Computed values

At the r²SCAN level, BiSiO2N in P4mm shows a formation enthalpy of -1.27 eV/atom. In experiments on CuInS2 (I-42d), the formation enthalpy is -222 kJ/mol (give or take 0.034, from 902 to 1,110 K, by Knudsen-cell mass spectrometry). According to r²SCAN+rVV10, CuAu-ordered copper indium disulfide has a formation enthalpy of -0.63 eV/atom. At the r²SCAN+rVV10 level, ZnCaSb2 in No. 139 shows a formation enthalpy of -0.61 eV/atom. According to HSE06+D3, Bi2Te2S in No. 166 has a formation enthalpy of -0.32 eV/atom.